Simulation summary

Task: estimate the r²SCAN-L result for intermetallic Zr₃W (Immm).
Answer: electronic DOS in a window of about ±0.2 eV centered on the Fermi energy 1.042 states/eV per atom and avg. Fermi velocity v_F 3.677 10⁵ m/s

Q: What does LAK give for tantalum vanadium nitride (Ta₃V₃N₁₀) (Amm2)?
A: The calculated band gap is 0.77 eV.

Task: estimate the AK13 result for BaSrCa₄P₂As₂ (I4mm) (at the lattice parameters of BaSrCa₄P₂Sb₂).
Answer: calculated smallest direct gap 2.872 eV

Task: estimate the PBEsol+SOC result for intermetallic TiTa₄Cr₅ (P4/mmm).
Answer: electronic DOS in a window of about ±0.2 eV centered on the Fermi energy 1.225 states/eV per atom

As measured, unstrained P (white, I-43m) has a refractive index of 2.144 (at 589 nm, 298 K).
Q: What does MS-B86bl give for A7 P (R3̄m) (-1% equibiaxial strain in (0001))?
A: The reflectance (589 nm) is 59.52 %, the 589 nm refractive index is 4.892, the k (589 nm) is 3.691, the 193 nm refractive index is 1.360 and the k (193 nm) is 3.325.

In experiments on LaSF (P4/nmm), the volume is 18.96 Å³/atom (diffraction).
Task: estimate the r²SCAN result for LaSF (P6₃/mmc).
Answer: atomic volume 19.6 Å^3/atom

Task: estimate the PBEsol result for ZrRuMnAl (F-43m).
Answer: electronic DOS in a window of about ±0.2 eV centered on the Fermi energy 1.098 states/eV per atom, avg. Fermi velocity v_F 1.679 10⁵ m/s, spin polarisation near the Fermi level -90.62 %, shear modulus (VRH average) 80.45 GPa, Young's modulus E in the Hill approximation 209.2 GPa and single-crystal elastic constant C11 256.2 GPa

Q: What does r²SCAN give for Be₂GeSiAs₄ (I4̄)?
A: The conduction-band effective mass is 0.31 m_0.

Task: estimate the r²SCAN result for Sc8Ge2N2Se3S (C2/m).
Answer: average of the 6 shortest interatomic distances from the Ge site 2.590 Å

Q: What does HSE06 give for calcium bismuth iodide (Ca₂BiI) (R3̄m)?
A: The calculated smallest direct gap is 1.735 eV and the harmonic mean of the directional hole effective masses is 0.388 m_0.

Q: What does PET-OMat-S (machine-learned potential) give for Ru4IrCo (P3m1) (-2.4% uniaxial strain along [11-20], other dimensions held)?
A: The total energy per atom referenced to zero strain is 12.69 meV/atom and the stress along the uniaxial loading direction (positive for tension) is -13.25 GPa.

Task: estimate the rMS-RPBEl result for magnesium beryllium zinc oxide (MgBeZn₂O₄) (I4̄2m).
Answer: harmonic mean of the directional hole effective masses 0.860 m_0

Q: What does PBEsol give for Pb₅C₃Ge₂ (P3m1)?
A: The calculated band gap is 0.00 eV.

Task: estimate the HSE06 result for C₁₀H₈Br₂F₂N₂Pd (P1̄).
Answer: calculated band gap 3.80 eV

Task: estimate the r²SCAN result for intermetallic La₆TiNbBi₁₀ (P3̄1m) (+0.5% equibiaxial strain in (0001)).
Answer: atomic volume 30.2 Å^3/atom

In the lab, MgO (magnesia, Fm-3m) shows a density of 3.58 g/cm³.
Task: estimate the r²SCAN result for MgO (Pm-3m).
Answer: unit cell dimension a 2.617 Å, mass per unit volume 3.735 g/cm³ and mean NN distance 2.266 Å

Q: What does HISS give for C₂N₂O₆S₂ (C2/c) (at a pressure of 3 GPa)?
A: The calculated smallest direct gap is 6.048 eV.

Task: estimate the LDA result for intermetallic NbMnIn (P6₃/mmc).
Answer: atomic volume 15.9 Å^3/atom

Task: estimate the PBEsol result for intermetallic Y₂Pt₃PdCd₂ (P3m1).
Answer: single-crystal elastic constant C33 193.4 GPa, single-crystal elastic constant C44 38.31 GPa, ν_VRH 0.356, aggregate compressional wave velocity V_P 3.971 km/s, polycrystalline shear wave velocity 1.880 km/s and Debye temperature from elastic constants 233.8 K

Experimentally, C34H20F4O2 (P-1) at ambient pressure has a volume of 10.09 Å³/atom (93 K, diffraction).
Q: What does r²SCAN+D3(BJ) give for C34H20F4O2 (P-1) (at 4.5 GPa)?
A: The atomic volume is 8.2 Å^3/atom.

Q: What does rev-vdW-DF2 give for SO2 (I41/amd)?
A: The E − E(Aea2) is 1039 meV/atom.

Q: What does optPBE-vdW give for Sn₂GeS₆ (R3̄)?
A: The conduction-band effective mass is 0.45 m_0.

Q: What does r²SCAN give for intermetallic Ti₃NbMn₄ (Pmmm)?
A: The atomic volume is 13.3 Å^3/atom.

Task: estimate the LDA result for LaZrSbO₆ (P312).
Answer: calculated smallest direct gap 3.164 eV